crystal & symmetry & functional & bulk modulus [GPa] & observed \\
\hline
SrCu₂O₂ & I4₁/amd, tetragonal & PBEsol & 84 & - \\
Ge6SiO8 & F-43m & r²SCAN+rVV10 & 46 & - \\
Ce₂PbC₂ & C2/c, monoclinic & r2SCAN & 50 & - \\
MnGa₇Ta₈F₄₈ & P1, triclinic & r2SCAN & 8 & - \\
Nb₇Ga₂₄Sb & P4/mmm, tetragonal & r2SCAN & 123 & - \\
xenotime ErPO₄ & - & r2SCAN & 161 & bulk modulus 168 GPa \\
CdAl₄O₇ & C2/c, monoclinic & r2SCAN & 140 & - \\
Dy₃Al & P6₃/mmc, hexagonal & r2SCAN & 54 & - \\